MACE-MPA-0 (machine-learned potential) predicts that BaSnTi2O6 (P4/mmm) has an enthalpy of formation of -2.78 eV atom⁻¹.
PBEsol predicts that YGaAlN$_{3}$ (C2/m) (on the lattice of YScAlN3) (remark: doubtful) has an electron band mass of 0.45 mₑ.
PBEsol predicts that RuCoAl$_{2}$ (P4/mmm) has a lattice constant a of 2.914 Å, a length of lattice vector c of 5.793 Å, a D$_{calc}$ of 7.225 g/cm^3 and a ⟨d$_{NN}$⟩ of 2.505 Å.
PBEsol predicts that PdAuSn6Bi2 (P2) (-1.2% biaxial strain in the (100) plane) (remark: doubtful) has a density of states within about 0.2 eV of the Fermi energy of 0.393 states/eV per atom.
r2SCAN gives In3AlGa2P3As3 (P31c) a V/N of 24.2 Å³/atom.
Experiment gives Mg2GeO4 (olivine structure, Pnma) a longitudinal speed of sound of 7.31 km/s (polycrystal, bulk density 4.038 g/cm3) and a transverse speed of sound of 4.4 km/s (polycrystal, bulk density 4.028 g/cm3). rigid-ion Morse (force field) gives magnesium orthogermanate (P$\bar{3}$m1) an elastic constant C$_{44}$ of 53.79 GPa, a Poisson's ratio (Voigt–Reuss–Hill average) of 0.307, an aggregate compressional wave velocity V$_{P}$ of 6.684 km/s, a transverse sound velocity v$_{t}$ of the polycrystalline aggregate of 3.529 km/s and an elastic Debye temperature θ$_{D}$ of 521.8 K.
PBEsol gives Ba2ScTaO6 (P4/mmm) (+1.5% uniaxial strain along [100]) (remark: without LO-TO splitting) a highest optical phonon frequency at Γ of 758 cm-1.
PBEsol predicts that SnSi5C6 (P3m1) (-2.4% biaxial strain in the (10-10) plane) has an electron band mass of 0.39 mₑ.
r2SCAN gives Hf$_{3}$GeO$_{8}$ (P4/mmm) a computed band gap of 0.56 eV.
SevenNet-0 (machine-learned potential) gives HgZnSSe (P3m1) (-4.5% biaxial strain in the (0001) plane) a V/N of 23.8 Å³/atom.
rSCAN predicts that IrCo$_{2}$Cu$_{2}$Al$_{10}$ (P4mm) (+2% biaxial strain in the (001) plane) has a density of states within about 0.4 eV of the Fermi energy of 0.406 states/eV per atom.
MS2 gives Hf$_{2}$ZrNiSi$_{4}$ (Pm) (+2% uniaxial strain along [010]) a density of states within about 0.2 eV of the Fermi energy of 0.462 states/eV per atom.
r2SCAN+rVV10 predicts that Pb$_{2}$BiNbO$_{6}$ (Pmm2) (at 2 GPa) has a lattice constant a of 3.926 Å, a length of lattice vector b of 7.888 Å, a length of lattice vector c of 5.181 Å, a D$_{calc}$ of 8.407 g/cm^3, a ⟨d$_{NN}$⟩ of 2.075 Å and a shortest Pb–X distance (X in the first shell) of 2.315 Å.
SCAN predicts that Si3Ge7 (R3m) (remark: doubtful) has an electron band mass of 0.26 mₑ.
PBE gives Ga$_{4}$P$_{2}$AsSb (R3m) an incompressibility of 61 GPa.
AM05 predicts that Mg2CdZnO4 (Pm) has an electron band mass of 0.22 mₑ.
When AgBr (Fm-3m) at ambient pressure is measured, the band gap is 2.5 eV (powder, UV-vis diffuse reflectance). PBEsol predicts that rocksalt silver monobromide (at 6 GPa) has a computed band gap of 0.84 eV.
LDA gives Zr$_{4}$Co$_{7}$Ge$_{6}$ (Im$\bar{3}$m) (+3% uniaxial strain along [001]) a density of states within about 0.4 eV of the Fermi energy of 0.561 states/eV per atom.
r2SCAN gives RuNiGe$_{4}$ (R$\bar{3}$m) (remark: doubtful: it includes the strain energy of another functional's geometry) an enthalpy of formation of -0.08 eV atom⁻¹.
PET-OMAD-S (machine-learned potential) predicts that Li$_{8}$TiO$_{6}$ (R$\bar{3}$) has a V/N of 8.2 Å³/atom.
r2SCAN predicts that PtPbSeTe (P4/mmm) has a density of states within about 0.2 eV of the Fermi energy of 0.416 states/eV per atom and an average v$_{F}$ of 9.559 10⁵ m/s.
HSEsol gives Cd$_{2}$AsPTe$_{6}$ (Cm) (+1.5% uniaxial strain along [010], other dimensions held) a computed lowest direct bandgap of 0.859 eV.
r2SCAN gives Y3In2Al2GaN8 (Cm) (-2.4% uniaxial strain along [100]) a computed lowest direct bandgap of 1.998 eV.
PBEsol predicts that FeCo$_{6}$Pt (P4/mmm) has a net spin moment of 1.60 Bohr magnetons per atom.